Simulation summary

| compound | symmetry | case | theory | remark | result | lab value |
|---|---|---|---|---|---|---|
| O₇PbPr₂Sc₂ | I4/mmm | - | r2SCAN | - | largest on-site spin moment 1.812 μ_B | - |
| AlAs₃Ga₂ | I-4m2 | +2.4% biaxial strain in the (001) plane | MS2 | - | computed bandgap energy 1.1 eV | - |
| Sc5Al3 | I4/mcm | - | PET-OMat-S (machine-learned potential) | - | lowest zone-center optical phonon frequency (negative if imaginary) 94.95 cm⁻¹ | - |
| Cs3Nb2S11 | C2/c | - | PBEsol | - | mean atomic volume 30 Å3/atom | Cs3Nb2S11 (P21/c): volume = 29.50 Å³/atom (diffraction) |
| AlO₃Ti | Pnma | - | SCAN | - | largest on-site spin moment 0.922 μ_B | - |
| Co₄CuTi | F-43m | - | r2SCAN | doubtful | incompressibility 177 GPa | - |
| Mg₇Se₅Te₂ | R3m | - | HSE06 | - | computed bandgap energy 2.4 eV | - |
| BaCeFeO₆Sr | F-43m | - | TM | - | N(E) within ~0.2 eV of EF 0.503 states/eV per atom; spin polarization ratio near the Fermi energy -100 %; largest on-site spin moment 1.735 μ_B | - |
| ZrTi2Pt3Si3 | P3m1 | +2% biaxial strain in the (0001) plane, other dimensions held | M08-SO | - | computed direct band gap 4.164 eV | - |
| FePd₃Pt₄ | P4/mmm | - | HISS | - | N(E) within ~0.2 eV of EF 0.481 states/eV per atom; spin polarization ratio near the Fermi energy 40.02 %; largest on-site spin moment 3.533 μ_B | - |
| AgCd₂SbSe₄ | Cm | - | M11 | - | computed direct band gap 5.805 eV | - |
| AlGeLaPt | Cmcm | +2% uniaxial strain along [010], other dimensions held | TM | - | N(E) within ~0.2 eV of EF 0.619 states/eV per atom | - |
| lacunar spinel GaNb₄S₈ | - | - | r2SCAN | - | a-axis length 10.03 Å; volumetric mass density 4.595 g/cc; average nearest-neighbor distance 2.366 Å | a = 9.985 Å (293 K, diffraction) |
| L10 PdFe | P4/mmm | - | GAM | not the ground state | N(E) within ~0.4 eV of EF 1.491 states/eV per atom; largest on-site spin moment 3.328 μ_B; magnetocrystalline anisotropy energy (positive for an easy axis) 0.197 meV per atom; MAE density (easy axis if positive) 2.160 MJ/m³; orbital magnetic moment μL of the most magnetic species 0.145 μ_B | ordered moment = 3.01 μB (for Fe, extrapolated from room temperature to 0 K, by neutron diffraction), magnetic anisotropy constant = 1.8 MJ/m³ |
| CrRuP | Pnma | at 7.5 GPa | LDA (VWN) | - | net spin moment 0.0 Bohr magnetons per atom | - |
| Hg3Zn3Se4Te2 | Cm | +1.6% biaxial strain in the (100) plane | SG4 | - | strain-induced change in total energy 2.710 meV per atom; ⟨σ∥⟩ (tension positive) 1.020 GPa | - |